First-principles data

Q: What does PET-OMAD-S (machine-learned potential) give for I2KNa (P4/mmm)?
A: The volume is 38.4 Å³/atom.

Task: estimate the HSE06 result for AuCl6Cs2Sb (Fm-3m).
Answer: theoretical smallest direct gap 2.315 eV

Task: estimate the PBEsol result for CaCd2P2 (P-3m1).
Answer: volume 21.7 Å³/atom
Experiment gives CaCd2P2 (P-3m1) a volume of 22.28 Å³/atom (diffraction).

Task: estimate the PW91 result for B1 SSr (+1% uniaxial strain along [001]) (remark: doubtful).
Answer: electron effective mass 0.41 m_e